crystal	symmetry	system	experiment	method	result
B2 LuIr	Pm-3m	-	-	PBE	B0 146 GPa
FeAsTe	P21/c	no spin	FeAsTe (arsenopyrite type, P21/c): density = 7.98 g/cm³ (298 K, X-ray density)	r2SCAN	ρ 7.98 g/cc; cohesive energy 3.38 eV atom⁻¹
OsUB4	No. 55	-	-	r2SCAN	ρ 12.70 g/cc; E_hull (compound itself excluded from the hull) -28 meV per atom; cohesive energy 6.92 eV atom⁻¹; Fermi-level density of states 0.48 per eV per atom
RbPd2Pb	R-3m	-	-	r2SCAN	ΔEf -0.24 eV atom⁻¹
TbTl4Te5	No. 166	-	-	r2SCAN+rVV10	ΔEf -0.61 eV atom⁻¹
CdAu2Lu	No. 225	-	-	r2SCAN	ΔEf -0.69 eV atom⁻¹
NaMgCoF5	Cm	-	-	PBE	calculated band gap 1.33 eV
SrGe2	P-3m1	-	volume = 25.11 Å³/atom (diffraction)	PBE	volume 26.0 Å³ per atom